monoclinic ordered BaAu₃Ge₀.₅Si₀.₅ [C2/m] by DFT (r2SCAN) => principal component of the electric field gradient at the germanium site 0.69 ×10²¹ V/m², Ge quadrupolar asymmetry parameter ηQ 0.20
orthorhombic intermetallic MnFe₅Al₄ [Pmm2] by r²SCAN+SOC => mL(Mn) with spins along the a direction 0.014 μ_B, orbital moment μL of Mn for b-axis magnetisation 0.008 μ_B
CrCo3 [I4/mmm] by r²SCAN+SOC => μ_orb of Cr (spins ∥ c) -0.002 μ_B, mL(Cr) with spins along the a direction -0.002 μ_B
hexagonal cesium aluminum sulfide Cs₆AlS₄ [P6₃mc] by r²SCAN+rVV10 => calculated minimum direct energy gap 0.81 eV
orthorhombic Ag₂SnTe₂Se [Cmc2₁] by r²SCAN+rVV10 => Te rms displacement from equilibrium along a, ⟨u_a²⟩^(1/2), at 298 K 0.143 Å, root mean square displacement (RMSD) of Te along the crystallographic b axis at 298 K 0.172 Å, rms displacement of Te along c at 298 K 0.171 Å, Se rms displacement from equilibrium along a, ⟨u_a²⟩^(1/2), at 298 K 0.170 Å, root mean square displacement (RMSD) of Se along the crystallographic b axis at 298 K 0.130 Å, rms displacement of Se along c at 298 K 0.124 Å
9R-barium metasilicate, Pr replacing Ba (Pr_Ba), growth environment most conducive to this defect, lattice site 6c (0, 0, 0.21) by r²SCAN with HSE06 band edges (remark: further charges may be stable) => E_f(q = +1, EF = E_VBM) -3.10 eV
Hf2Pt3Au3 [R32] by DFT (r2SCAN) => principal component of the electric field gradient at the hafnium site 10.1 ×10²¹ V/m², magnitude of e²qQ/h at the Hf site 826 MHz, highest Hf NQR frequency 177 MHz, principal component of the electric field gradient at the platinum site -23.9 ×10²¹ V/m², Pt quadrupolar asymmetry parameter ηQ 0.40
monoclinic CaGe₄O₉ [C2], Ge vacancy (V_Ge), growth environment most conducive to this defect, lattice site 4c (0.22, 0.29, 0.32) by r²SCAN with HSE06 band edges (remark: further charges may be stable) => E_f(q = +3, EF = E_VBM) 0.24 eV
tetragonal intermetallic ScAu₄ [I4/m] by DFT (r2SCAN) => magnitude of e²qQ/h at the Au site 101 MHz, highest Au NQR frequency 52.6 MHz
orthorhombic intermetallic BaY₃Ru [Pmma] by DFT (r2SCAN) => principal component of the electric field gradient at the barium site 3.09 ×10²¹ V/m², Ba quadrupolar asymmetry parameter ηQ 0.80, magnitude of e²qQ/h at the Ba site 17.6 MHz, highest Ba NQR frequency 9.70 MHz, principal component of the electric field gradient at the ruthenium site -9.92 ×10²¹ V/m², Ru quadrupolar asymmetry parameter ηQ 0.37
1L-BiOCl on a Zn(0001) electrode by r²SCAN+rVV10 with HSE06 band edges (remark: this method failed a lab check: a barrier's change between two contacts, against spectra) => barrier height ΦBn -0.344 eV
ThPSe [P4/nmm] by r²SCAN+SOC (remark: The undoped crystal's own electrons and holes change the coefficient by 10 μV/K or more up to 10²¹ per cm³ at 300 K, up to 10²¹ at 600 K and up to 10²¹ at 900 K, and the second set's often at heavier doping and lower temperature too. Those values hang on the overlap, and on giving electrons and holes the same relaxation time. r2SCAN can close a real gap) => Sa (undoped, 300 K) 0 μV K⁻¹, Sa (undoped, 600 K) 1 μV K⁻¹, Sa (undoped, 900 K) 3 μV K⁻¹
monoclinic calcium gold silicide Ca₂AuSi [P2₁/m] by DFT (r2SCAN) => principal component of the electric field gradient at the gold site 44.8 ×10²¹ V/m², Au quadrupolar asymmetry parameter ηQ 0.93, magnitude of e²qQ/h at the Au site 592 MHz, highest Au NQR frequency 336 MHz
KCo2Se2 [I4/mmm] by r²SCAN shifted to the HSE06 gap => real part of the refractive index at 589 nm with the electric field perpendicular to c 4.03, refractive index for 589 nm light polarised parallel to the c-axis 2.70
alpha-PbO2-type stannic oxide, Nb replacing Sn (Nb_Sn), Δμ at the growth limit of lowest defect ΔHf by r²SCAN with HSE06 band edges (remark: further charges may be stable) => defect formation energy at mid-gap -1.60 eV
germanium monoxide [Pca2₁, no. 29], substitutional erbium impurity at the germanium site, under the most favorable growth conditions for the defect by r²SCAN+rVV10 with HSE06 band edges (remark: further charges may be stable) => E_f(q = -3, EF = E_VBM) 9.46 eV
monoclinic rubidium rhodium fluoride Rb₂RhF₈ [C2/m] by DFT (r2SCAN) => net magnetic moment μ 0.09 μB per atom
trigonal Sb₃Te₂S [P-3m1] by r²SCAN+rVV10 => principal component of the electric field gradient at the sulfur site -0.07 ×10²¹ V/m², magnitude of e²qQ/h at the S site 0.112 MHz, highest S NQR frequency 0.056 MHz
hexagonal Sr₃SbBO₃ [P6₃/mmc], N replacing O (N_O) by DD-RSH-CAM (remark: further charges may be stable) => acceptor ionization energy (0/-) 0.87 eV, transition level ε(0/-) measured down from the CBM 2.64 eV
monoclinic intermetallic Pd₈AuAl₂ [C2/m], 197Au Mössbauer parameters by DFT (r2SCAN) => Mössbauer quadrupole splitting of gold -0.54 mm/s, principal component of the electric field gradient at the gold site -4.70 ×10²¹ V/m², Au quadrupolar asymmetry parameter ηQ 0.74
tetragonal intermetallic Ti₃Rh₂Au [P4/mmm], 197Au Mössbauer parameters by DFT (r2SCAN) => Mössbauer quadrupole splitting of gold -0.52 mm/s, principal component of the electric field gradient at the gold site -4.86 ×10²¹ V/m², Au quadrupolar asymmetry parameter ηQ 0.00
HfMn3Pt12 [P4/mmm] by DFT (r2SCAN) => principal component of the electric field gradient at the hafnium site -1.98 ×10²¹ V/m², magnitude of e²qQ/h at the Hf site 161 MHz, highest Hf NQR frequency 34.6 MHz
tetragonal intermetallic La₂Pt₂Sn [P4/mbm] by DFT (r2SCAN) => principal component of the electric field gradient at the platinum site 33.7 ×10²¹ V/m², Pt quadrupolar asymmetry parameter ηQ 0.25
tetragonal ordered CuGa₀.₅Al₀.₅Te₂ [I-42m] by GW (G0W0@r²SCAN) => calculated E_gap 1.23 eV [experiment: CuGa0.5Al0.5Te2 (alloy, I-42d): band gap = 1.65 eV (film, optical absorption)]